CrMgRbF$_{6}$(11$\bar{2}$0) slab [P312, no. 149], 5.2 Å thick layer
functional: r²SCAN+rVV10
magnetization M: 0.3 μB per atom

Sn$_{4}$Si$_{4}$CGe$_{7}$ [Pm, no. 6], neutral silicon-site vacancy (site 3 of 4), 32 atoms per supercell, pure elements as reference
functional: PET-OMAD-S (machine-learned potential)
formation energy: 1.0 eV

Sc4AsTe4 [C2/m], (010) surface, 4.0 Å film
functional: DFT (PBEsol)
density of states N(E) averaged over approximately E$_{F}$ ± 0.2 eV: 0.580 states/eV per atom

Ta3As [I-4], (110) surface, 14.5 Å film
functional: GAM
E$_{vac}$ − E$_{F}$: 3.6 eV

CsRbIn2As2O [Cm]
functional: r2SCAN meta-GGA
Hill-averaged shear modulus G$_{H}$: 17.43 GPa
Young's modulus E in the Hill approximation: 43.15 GPa
enthalpy of mixing ΔH$_{mix}$ from the C2/m end members Cs$_{2}$In$_{2}$As$_{2}$O and Rb$_{2}$In$_{2}$As$_{2}$O: 2.821 meV per atom
VRH Poisson's ratio: 0.238
speed of sound (longitudinal, polycrystalline): 3.184 km s⁻¹
shear sound speed (polycrystalline): 1.867 km s⁻¹

Nb$_{5}$Ta$_{7}$ [Cmmm, no. 65], substitutional vanadium on the niobium site (site 3 of 3), sublattice concentration 1/10
functional: r²SCAN+SOC
density of states N(E) averaged over approximately E$_{F}$ ± 0.4 eV: 1.343 states/eV per atom

LiScSi2O6 [C2/c]
functional: DFT (PBEsol)
average volume per atom: 11 A^3/atom
experiment: volume = 11.02 Å³/atom (diffraction)

Sc6RuCo [I4/mmm], (100) surface, 4.4 Å film
functional: r2SCAN meta-GGA
magnetization M: 0.1 μB per atom

MgSb$_{2}$F$_{8}$ [C2/m, no. 12], isolated sheet, 1-layer
functional: r²SCAN+D3(BJ)
electron affinity: 1.2 eV

AlCo$_{3}$Hf$_{2}$(10$\bar{1}$0) slab [P6$_{3}$/mmc, no. 194], 8.7 Å thick layer
functional: HSE06 hybrid DFT
theoretical E$_{gap}$: 0.0 eV

BaSrCu2Ge6 [Amm2]
functional: DFT-LDA
density of states N(E) averaged over approximately E$_{F}$ ± 0.4 eV: 0.238 states/eV per atom

L12 SnNi$_{3}$ [Pm$\bar{3}$m, no. 221], substitutional vanadium on the tin site, sublattice concentration 1/8
functional: PET-OMat-S (machine-learned potential)
ΔE$_{sub}$: -0.1 eV

TiMnS4 [P2/m], sheet, 1 layer
functional: DFT-LDA
remark: doubtful: it includes the strain energy of another functional's geometry
ΔE$_{f}$: -0.9 eV/atom

Pt$_{3}$FeY$_{2}$Si$_{4}$ [C222, no. 21], substitutional lanthanum on the yttrium site, sublattice concentration 1/6
functional: HSE06 hybrid DFT
ΔE$_{sub}$: 0.2 eV

Bi3Te2S [P-3m1], Se substituting for Te (6-fold site), 25% Se
functional: BEEF-vdW
theoretical energy gap between occupied and unoccupied states: 0.033 eV

ordered InP$_{0.625}$As$_{0.375}$ [Cm, no. 8], substitutional lead on the indium site (site 5 of 6), sublattice concentration 1/16
functional: HSE06 hybrid DFT
theoretical maximum gap around the Fermi energy: 0.479 eV
theoretical energy gap between occupied and unoccupied states: 0.000 eV